Q: What does r2SCAN give for B5N3PAs (space group Imm2, No. 44) (at p = 4 GPa)?
A: The a-axis lattice constant is 2.851 Å, the b lattice parameter is 2.861 Å, the c lattice constant is 20.13 Å, the density is 4.084 g/cm^3, the mean nearest-neighbor separation is 1.720 Å and the shortest B–neighbor distance in the first coordination shell is 1.653 Å.

Task: estimate the PBEsol result for Nd2Ni2GeSi (space group P-6m2, No. 187) (remark: doubtful).
Answer: a-axis lattice constant 4.036 Å, c lattice constant 8.040 Å and Nd-site bond length averaged over the 12 nearest neighbours 3.077 Å

Task: estimate the r2SCAN result for beta-Ga2O3 (space group C2/m) (+1% biaxial strain in the (001) plane).
Answer: a-axis lattice constant 12.38 Å, b lattice parameter 3.069 Å, c lattice constant 5.777 Å, density 5.845 g/cm^3, mean nearest-neighbor separation 1.867 Å and shortest O–neighbor distance in the first coordination shell 1.835 Å
Measurements on Ga2O3 (C2/m) find a = 4.982, c = 13.433 Å (298 K, on the paper's own axes). Measurements on unstrained Ga2O3 (beta, C2/m) find a density of 5.88 g/cm³.

Task: estimate the PBEsol result for AlB2-type magnesium diboride.
Answer: a-axis lattice constant 3.061 Å, c lattice constant 3.505 Å, density 2.681 g/cm^3, mean nearest-neighbor separation 2.008 Å and average nearest-neighbor distance around Mg (CN = 12) 2.489 Å
Experimentally, it has a = 3.085, c = 3.52 Å (X-ray diffraction) and a density of 2.633 g/cm³ (AlB2 type, powder, calculated from lattice constants, X-ray).

Task: estimate the HSE06+D3 result for GaBNAs (space group P-6m2, No. 187) (biaxial ε∥ = -2%, (0001) plane).
Answer: a-axis lattice constant 3.202 Å, c lattice constant 7.196 Å, density 4.404 g/cm^3, mean nearest-neighbor separation 1.849 Å, shortest B–neighbor distance in the first coordination shell 1.849 Å and first-shell B bond distance (max.) 1.849 Å

Q: What does r2SCAN give for NaSc2BiO6 (space group R3, No. 146) (at p = 8 GPa)?
A: The a-axis lattice constant is 5.397 Å, the c lattice constant is 14.31 Å, the density is 5.767 g/cm^3 and the mean nearest-neighbor separation is 2.059 Å.

Task: estimate the r2SCAN+D3(BJ) result for SiP (space group P-3m1) (+1% biaxial strain in the (0001) plane).
Answer: a-axis lattice constant 3.555 Å, c lattice constant 7.541 Å, density 2.376 g/cm^3, mean nearest-neighbor separation 2.268 Å, shortest P–neighbor distance in the first coordination shell 2.268 Å and first-shell P bond distance (max.) 2.268 Å
When unstrained SiP (Cmc21) is measured, the density is 2.4 g/cm³ (powder).

Task: estimate the r2SCAN result for Rb2PdS2 (space group Immm, No. 71).
Answer: a-axis lattice constant 3.652 Å, b lattice parameter 7.366 Å, c lattice constant 9.847 Å, density 4.281 g/cm^3, mean nearest-neighbor separation 2.786 Å and average nearest-neighbor distance around S (CN = 2) 2.390 Å

Q: What does r2SCAN give for CrSnO2 (space group P63/mmc, No. 194) (biaxial ε∥ = -0.75%, (11-20) plane)?
A: The a-axis lattice constant is 3.046 Å, the c lattice constant is 12.99 Å, the density is 6.408 g/cm^3, the mean nearest-neighbor separation is 2.075 Å, the shortest Cr–neighbor distance in the first coordination shell is 2.008 Å and the first-shell Cr bond distance (max.) is 2.018 Å.

Task: estimate the r2SCAN result for ScCu3In2O6 (space group P-3m1, No. 164).
Answer: a-axis lattice constant 3.275 Å, c lattice constant 17.23 Å, density 5.820 g/cm^3 and mean nearest-neighbor separation 1.908 Å

Q: What does r2SCAN give for alpha-silver gallium oxide (space group R-3m, No. 166)?
A: The a-axis lattice constant is 2.991 Å, the c lattice constant is 18.63 Å, the density is 7.232 g/cm^3, the mean nearest-neighbor separation is 2.024 Å, the shortest Ag–neighbor distance in the first coordination shell is 2.100 Å and the first-shell Ag bond distance (max.) is 2.100 Å.
Measurements on AgGaO2 (R-3m) find a = 2.989, c = 18.523 Å (3-layer polytype, powder XRD).

Q: What does rVV10 give for iodine (space group P2/c, No. 13) (biaxial ε∥ = +2%, (001) plane)?
A: The a-axis lattice constant is 4.530 Å, the b lattice parameter is 4.809 Å, the c lattice constant is 8.774 Å, the density is 4.910 g/cm^3, the mean nearest-neighbor separation is 3.003 Å and the shortest I–neighbor distance in the first coordination shell is 3.003 Å.
As measured, unstrained I2 (Cmce) has a density of 4.9 g/cm³ (298 K).

Task: estimate the r2SCAN result for fluorite-type platinum dialuminide.
Answer: a-axis lattice constant 5.904 Å, density 8.037 g/cm^3 and mean nearest-neighbor separation 2.557 Å
Measurements on PtAl2 (Fm-3m) find a = 5.92 Å (cF12) and a density of 7.963 g/cm³ (X-ray).

Q: What does rVV10 give for TlHS (space group P-1)?
A: The a-axis lattice constant is 4.071 Å, the b lattice parameter is 4.077 Å, the density is 5.489 g/cm^3, the mean nearest-neighbor separation is 2.020 Å and the average nearest-neighbor distance around Tl (CN = 4) is 2.718 Å.

Q: What does HSE06+D3 give for VSeBr (space group P21/m, No. 11) (at p = 6 GPa)?
A: The a-axis lattice constant is 5.724 Å, the b lattice parameter is 3.542 Å, the c lattice constant is 5.966 Å, the density is 5.760 g/cm^3, the mean nearest-neighbor separation is 2.445 Å and the shortest Se–neighbor distance in the first coordination shell is 2.373 Å.

Q: What does r2SCAN give for Hf2N2Se (space group P-3m1, No. 164)?
A: The a-axis lattice constant is 3.601 Å, the c lattice constant is 6.614 Å, the density is 10.37 g/cm^3 and the mean nearest-neighbor separation is 2.277 Å.

Task: estimate the r2SCAN result for Pb4CdSTe4 (space group R-3m, No. 166).
Answer: a-axis lattice constant 4.479 Å, c lattice constant 54.71 Å, density 7.777 g/cm^3, mean nearest-neighbor separation 3.125 Å, shortest S–neighbor distance in the first coordination shell 3.034 Å and first-shell S bond distance (max.) 3.034 Å

Task: estimate the r2SCAN result for ZrMoN2 (space group P-6).
Answer: a-axis lattice constant 5.270 Å, c lattice constant 5.849 Å, density 7.620 g/cm^3 and mean nearest-neighbor separation 2.098 Å

Task: estimate the r2SCAN result for InAl2NP2 (space group Imm2, No. 44).
Answer: a-axis lattice constant 3.769 Å, b lattice parameter 11.06 Å, c lattice constant 5.256 Å, density 3.710 g/cm^3, mean nearest-neighbor separation 2.098 Å and shortest In–neighbor distance in the first coordination shell 2.261 Å

Q: What does r2SCAN give for W2Ni (space group I4/mcm, No. 140)?
A: The a-axis lattice constant is 5.965 Å, the c lattice constant is 4.728 Å, the density is 16.83 g/cm^3, the mean nearest-neighbor separation is 2.481 Å and the average nearest-neighbor distance around W (CN = 15) is 2.886 Å.

Task: estimate the r2SCAN result for FeNi3Al4 (space group P4/mmm, No. 123).
Answer: a-axis lattice constant 2.863 Å, c lattice constant 11.38 Å, density 6.048 g/cm^3, mean nearest-neighbor separation 2.463 Å, shortest Fe–neighbor distance in the first coordination shell 2.436 Å and first-shell Fe bond distance (max.) 2.436 Å

Q: What does r2SCAN+D3(BJ) give for TaNb3Se2 (space group P4mm)?
A: The a-axis lattice constant is 3.376 Å, the c lattice constant is 9.859 Å, the density is 9.126 g/cm^3, the mean nearest-neighbor separation is 2.710 Å and the average nearest-neighbor distance around Ta (CN = 14) is 3.035 Å.

Q: What does r2SCAN give for Zr6AuSn (space group Pm-3, No. 200)?
A: The a-axis lattice constant is 5.564 Å, the density is 8.322 g/cm^3 and the mean nearest-neighbor separation is 2.819 Å.

Q: What does r2SCAN give for zirconium monosilicide (space group P21/m, No. 11)?
A: The a-axis lattice constant is 3.772 Å, the b lattice parameter is 3.762 Å, the c lattice constant is 5.313 Å, the density is 5.621 g/cm^3, the mean nearest-neighbor separation is 2.592 Å and the average nearest-neighbor distance around Zr (CN = 7) is 2.793 Å.
Experimentally, ZrSi (phase not stated) has a density of 5.56 g/cm³ (X-ray).

Task: estimate the r2SCAN result for TiIrRhIn (space group I-4m2, No. 119).
Answer: a-axis lattice constant 4.220 Å, c lattice constant 7.001 Å, density 12.20 g/cm^3 and mean nearest-neighbor separation 2.741 Å

Q: What does r2SCAN give for InSn2 (space group I4/mmm, No. 139)?
A: The a-axis lattice constant is 3.193 Å, the c lattice constant is 15.96 Å, the density is 7.188 g/cm^3 and the mean nearest-neighbor separation is 3.193 Å.

Q: What does r2SCAN give for K2SnH6 (space group Fm-3m, No. 225)?
A: The a-axis lattice constant is 8.217 Å, the density is 2.430 g/cm^3 and the mean nearest-neighbor separation is 2.101 Å.

Q: What does HSE06 give for MgTl2SiSe4 (space group I-42m, No. 121) (biaxial ε∥ = +2%, (001) plane)?
A: The a-axis lattice constant is 8.313 Å, the c lattice constant is 6.524 Å, the density is 5.725 g/cm^3, the mean nearest-neighbor separation is 2.575 Å, the shortest Se–neighbor distance in the first coordination shell is 2.294 Å and the first-shell Se bond distance (max.) is 2.294 Å.

Q: What does r2SCAN give for TaGaAs (space group P4/nmm, No. 129)?
A: The a-axis lattice constant is 3.543 Å, the c lattice constant is 8.061 Å, the density is 10.68 g/cm^3 and the mean nearest-neighbor separation is 2.620 Å.

Q: What does HSE06 give for ScSF (space group P4/nmm)?
A: The a-axis lattice constant is 3.535 Å, the c lattice constant is 6.566 Å, the density is 3.886 g/cm^3, the mean nearest-neighbor separation is 2.423 Å and the average nearest-neighbor distance around Sc (CN = 4) is 2.306 Å.

Task: estimate the PBEsol result for gallium (space group Cmcm, No. 63) (at p = 6 GPa).
Answer: a-axis lattice constant 2.673 Å, c lattice constant 3.187 Å, density 6.899 g/cm^3, mean nearest-neighbor separation 2.633 Å, shortest Ga–neighbor distance in the first coordination shell 2.633 Å and first-shell Ga bond distance (max.) 2.779 Å
Experiment gives Ga (Cmcm) a = 2.9, b = 8.13, c = 3.17 Å (257 K, diffraction, on the paper's own axes). Experiment gives Ga (orthorhombic, Cmce) at ambient pressure a density of 5.904 g/cm³ (302.8 K, solid).

Task: estimate the r2SCAN result for B3P2Sb (space group P3m1, No. 156) (biaxial ε∥ = +0.75%, (0001) plane).
Answer: a-axis lattice constant 3.408 Å, c lattice constant 8.307 Å, density 4.295 g/cm^3, mean nearest-neighbor separation 1.998 Å, shortest Sb–neighbor distance in the first coordination shell 2.159 Å and first-shell Sb bond distance (max.) 2.296 Å